the lithium vanadium selenide LiVSe2 (#194) was studied in DFT (r2SCAN), where its computed least direct gap equals 0.37 eV.

CsLuZnSe3 (Cmcm) was studied in hybrid DFT (HSE06), where its computed least direct gap equals 3.19 eV, its density equals 5.61 g/cm³ and its energy above competing phases equals -36 meV/atom.

Within hybrid DFT (HSE06), CsSiH3 (#160) is found to have a computed least direct gap of 3.47 eV.

Within hybrid DFT (HSE06), RaAsS3 (#36) is found to have a computed least direct gap of 2.38 eV and a computed band gap with spin-orbit coupling of 2.23 eV.

2H-LiNbSe2 (#194) was studied in hybrid DFT (HSE06), where its computed least direct gap equals 1.69 eV.

K3SbS4 (potassium thioantimonate) (#217) was studied in hybrid DFT (HSE06), where its computed least direct gap equals 3.44 eV.

Within hybrid DFT (HSE06), Li5TaS4Br2 (#38) is found to have a computed least direct gap of 3.44 eV.

the cesium potassium iridium bromide Cs2KIrBr6 (#225) was studied in hybrid DFT (HSE06), where its computed least direct gap equals 3.01 eV and its computed band gap with spin-orbit coupling equals 2.78 eV.

ordered ZnI1.5Cl0.5 (#17) was studied in r2SCAN+rVV10, where its computed least direct gap equals 2.07 eV.

CsSbO2 (C2/c) was studied in hybrid DFT (HSE06), where its computed least direct gap equals 3.40 eV, its density equals 4.81 g/cm³ and its energy above competing phases equals -40 meV/atom.

Zn2In(BO3)I2 (#146) was studied in hybrid DFT (HSE06), where its computed least direct gap equals 3.87 eV.

CsHgCl3 (P3221) was studied in hybrid DFT (HSE06), where its computed least direct gap equals 2.69 eV.

TlCuO (Cmcm) was studied in hybrid DFT (HSE06), where its computed least direct gap equals 1.25 eV.

Within hybrid DFT (HSE06), InBr (Cmcm) is found to have a computed least direct gap of 1.87 eV. In the lab, it shows a smallest direct gap of 2.33 eV (2 K, polarised reflection).

the lutetium silver selenide LuAgSe2 (#164) was studied in hybrid DFT (HSE06), where its computed least direct gap equals 2.54 eV.

Within DFT (r2SCAN), the potassium tin bismuth arsenide K2Sn2BiAs (#29) is found to have a computed least direct gap of 0.44 eV.